DFT results

With PBEsol, we obtain for WCu$_{3}$Al$_{4}$ (Cmmm) a density of states N(E) averaged over approximately E$_{F}$ ± 0.2 eV of 0.325 states/eV per atom, a Voigt–Reuss–Hill shear modulus of 67.68 GPa, a VRH Young's modulus of 176.5 GPa, a Poisson's ratio (Voigt–Reuss–Hill average) of 0.304, a longitudinal wave velocity of the polycrystalline aggregate of 5.677 km/s and a v$_{t}$ (polycrystal) of 3.015 km/s. Calculations on Sr$_{4}$Te$_{3}$ (R$\bar{3}$m) (uniaxial strain ∥ [11$\bar{2}$0]: -2%) with r2SCAN yield a strain energy of 2.010 meV per atom and a longitudinal stress in uniaxial tension (+) or compression (−) of -0.791 GPa. Calculations on LaScN2 (P3m1) with HSE06 yield a calculated direct gap E$_{g}$,dir of 1.008 eV. Calculations on Ba$_{5}$P$_{4}$ (Cmce) with AM05 (remark: doubtful: it includes the strain energy of another functional's geometry) yield a formation enthalpy of -1.02 eV atom⁻¹. Calculations on MgTiN2 (Pmmn) with PBEsol yield a lowest zone-center optical phonon frequency (negative if imaginary) of -176.1 1/cm. With PBEsol, we obtain for ordered K$_{0.25}$Rb$_{0.75}$SrBi (I4mm) (remark: without LO-TO splitting) a highest optical phonon frequency at Γ of 143 1/cm. With LDA, we obtain for SrIrAs (P6$_{3}$/mmc) a formation enthalpy of -0.67 eV atom⁻¹. Calculations on Ti$_{3}$Ir$_{2}$In$_{3}$ (P$\bar{6}$2m) with PBEsol yield a formation enthalpy of -0.55 eV atom⁻¹. With PBEsol, we obtain for BaSrSn (P4/nmm) a C$_{44}$ of 10.89 GPa, a Poisson's ratio (Voigt–Reuss–Hill average) of 0.267, a longitudinal wave velocity of the polycrystalline aggregate of 2.999 km/s, a v$_{t}$ (polycrystal) of 1.690 km/s and an elastic-constant Debye temperature T$_{D}$ of 162.8 K. Calculations on Cu3Au-type VPt$_{3}$ (uniaxial strain ∥ [111]: +2%) with PBEsol+DMFT yield a long-time d-shell moment in the paramagnet (maximum over sites) of 1.377 Bohr magnetons, a largest instantaneous d-shell magnetic moment of 2.231 Bohr magnetons and a m*/m$_{band}$ of 2.115. Calculations on Li$_{2}$CdSnSe$_{4}$ (I$\bar{4}$2m) with SevenNet-l3i5 (machine-learned potential) yield a cell volume per atom of 27.1 Å3/atom. Measurements on Li2CdSnSe4 (Pna21) find a volume of 25.80 Å³/atom (293 K, diffraction). Calculations on PdPtAgGa (I4/mmm) with r2SCAN yield a cell parameter a of 4.125 Å, a unit-cell parameter c of 14.38 Å, a D$_{calc}$ of 13.00 g/cm^3 and a mean nearest-neighbor separation of 2.656 Å. Calculations on SrCu4As2 (R-3m) with TM yield a density of states N(E) averaged over approximately E$_{F}$ ± 0.2 eV of 0.245 states/eV per atom. Calculations on Pb$_{2}$Zn$_{3}$S$_{2}$Se$_{3}$ (R3m) (cell parameters taken from Hg$_{2}$Zn$_{3}$S$_{2}$Se$_{3}$) with r2SCAN yield a mean nearest-neighbor separation of 2.456 Å and a mean bond length between the Pb site and its 4 nearest neighbours of 2.750 Å. With LDA, we obtain for HgZn$_{2}$S$_{3}$ (R3m) a lowest zone-center optical phonon frequency (negative if imaginary) of 33.50 1/cm. Calculations on cubic CaSiO$_{3}$ perovskite with SCAN yield a formation enthalpy of -3.16 eV atom⁻¹. When CaSiO3 (pseudowollastonite (α)) is measured, the formation enthalpy is -377.4 kcal/mol (298 K).